First-principles data

Crystal & Symmetry & Case & experiment & Functional & Remark & Result \\
\hline
rhombohedral MoInF$_6$ & R$\bar{3}$ & W on the Mo site (WMo), site fraction 1/4 & - & PBEsol & doubtful & calculated largest gap near E$_F$ 0.380 eV \\
rhombohedral RhPd$_4$ & R$\bar{3}$m & neutral Pd vacancy (VPd) (next to 9 Pd and 3 Rh), 35-atom supercell, Pd-rich conditions & - & BEEF-vdW & doubtful: it includes the strain energy of another functional's geometry & formation enthalpy 0.9 eV \\
tetragonal TiCuGeSi & P4/nmm & (100)-oriented surface, 7.2 Å slab & - & LDA & - & E$_{vac}$ − E$_F$ 4.6 eV \\
monoclinic SrLaCuSe$_3$ & P2$_1$/m & (010)-oriented surface, 4.1 Å slab & - & HISS+SOC & - & ionization energy 5.9 eV \\
triclinic GaAl$_6$P$_3$As$_4$ & P$\bar{1}$ & neutral antisite P on the As sublattice (PAs) (next to 5 Al and 1 Ga), 28-atom supercell, referenced to the pure elements & - & PBEsol & - & formation enthalpy -0.2 eV \\
tetragonal MgY$_2$MnB & P4/mmm & - & - & r2SCAN & - & average volume per atom 22 Å³ per atom \\
ZnTe & P6422 & Ti substituting for Zn, 1 in 12 & undoped ZnTe (cubic, F-43m): band gap = 2.26 eV (300 K) & HSE06 & - & calculated largest gap near E$_F$ 1.246 eV; calculated occupied-unoccupied gap 1.246 eV; total spin magnetic moment of the cell 2 μB; largest on-site spin moment 1.582 μB \\
tetragonal Ba$_2$Ti$_2$O$_5$ & P4/mmm & neutral Ti interstitial (Ti$_\text{i}$), 36-atom supercell, referenced to the pure elements & - & MACE-MPA-0 (machine-learned potential) & - & formation enthalpy 3.9 eV \\
tetragonal Rh$_5$Pt$_3$ & P4/mmm & - & - & vdW-DF3-opt1 & - & calculated E$_{gap}$ 0.0 eV \\
trigonal Cu$_2$HfP$_2$ & P$\bar{3}$m1 & Ta on the Hf site (TaHf), site fraction 1/6 & - & HSE06 & - & substitutional energy 2.2 eV \\
monoclinic In$_4$Se$_3$S & Pm & 2D form, N = 2 layers & - & LDA & doubtful & ionization energy 5.8 eV \\
orthorhombic Si$_2$GeSn & Pmm2 & As on the Sn site (AsSn) (next to 2 Ge and 2 Sn), site fraction 1/8 & - & MACE-MPA-0 (machine-learned potential) & - & substitutional energy -0.3 eV \\
Co2Pd & P-62m & neutral Co vacancy (next to 6 Co and 6 Pd), 36-atom cell & - & PBEsol & - & near-Fermi-level density of states (DOS, window half-width ≈ 0.4 eV) 0.987 states/eV per atom; spin polarization near the Fermi level -69.33 %; total spin magnetic moment of the cell 45.43 μB; largest on-site spin moment 1.909 μB \\
HfTaMn2 & P4/mmm & - & - & LDA & - & near-Fermi-level density of states (DOS, window half-width ≈ 0.2 eV) 0.871 states/eV per atom; average Fermi velocity 3.413 10⁵ m/s; largest on-site spin moment 0.001 μB \\
Mn5Si3-type Zr$_5$Si$_3$ & - & Pt on the Si site (PtSi), site fraction 1/12 & - & r2SCAN & - & substitutional energy 0.5 eV \\
CoAgCu5 & P1 & Pd substituting for Cu (next to 1 Ag, 1 Co and 10 Cu), 1 in 20 & - & WC & - & near-Fermi-level density of states (DOS, window half-width ≈ 0.4 eV) 0.675 states/eV per atom; total spin magnetic moment of the cell 0.086 μB; largest on-site spin moment 1.664 μB \\
monoclinic SbSe & C2/m & neutral Sb vacancy (VSb), 36-atom supercell, Sb-rich conditions & - & rev-vdW-DF2 & - & formation enthalpy 0.8 eV \\
rhombohedral BaCoF$_6$ & R$\bar{3}$m & neutral F vacancy (VF), 32-atom simulation cell & - & HSE06 & - & calculated occupied-unoccupied gap 1.281 eV; total spin magnetic moment of the cell 19 μB; largest on-site spin moment 3.605 μB \\
tetragonal Hf$_4$GeSi & P4/mcc & (101)-oriented surface, 8.1 Å slab & - & PBEsol & - & near-Fermi-level density of states (DOS, window half-width ≈ 0.2 eV) 0.725 states/eV per atom \\
tetragonal Ta$_4$AlGe & I422 & (100)-oriented surface, 12.5 Å slab & - & r2SCAN+D3(BJ) & - & E$_{vac}$ − E$_F$ 3.8 eV \\
tetragonal MgZr$_2$Al & P4/mmm & neutral antisite Al on the Mg sublattice (AlMg), 36-atom supercell, referenced to the pure elements & - & PET-OMat-S (machine-learned potential) & - & formation enthalpy -0.6 eV \\
anticotunnite Mg$_2$Si & - & - & Mg2Si (Fm-3m): volume = 21.22 Å³/atom (diffraction) & PBEsol & - & average volume per atom 19 Å³ per atom \\
tetragonal Ti$_2$NbRh$_3$ & P4/mmm & (110)-oriented surface, 4.1 Å slab & - & rMS-RPBEl & - & near-Fermi-level density of states (DOS, window half-width ≈ 0.2 eV) 1.105 states/eV per atom \\
TiIrAl$_2$ & - & thin (100)-oriented layer, approximately 8 Å thick, with Ge on the outermost Al sites & - & r2SCAN & - & E$_{vac}$ − E$_F$ 4.4 eV \\